formula, space group, system, functional, volume [Å³/atom], experimental value
B2 BeNi, -, "(001) biaxial strain, ε = +1.6%", GGA-PBE, 9.1, -
VF2Cl, P4/mmm, "(110) biaxial strain, ε = +1%", GGA-PBE, 18.3, -
MgCdTe2, P-4m2, -, MACE-MPA-0 (machine-learned potential), 35.7, -
CaZn2P2 (calcium zinc phosphide), P-3m1, "(0001) biaxial strain, ε = +1%", LDA, 18.3, unstrained CaZn2P2 (P-3m1): volume 19.31 Å³/atom (diffraction)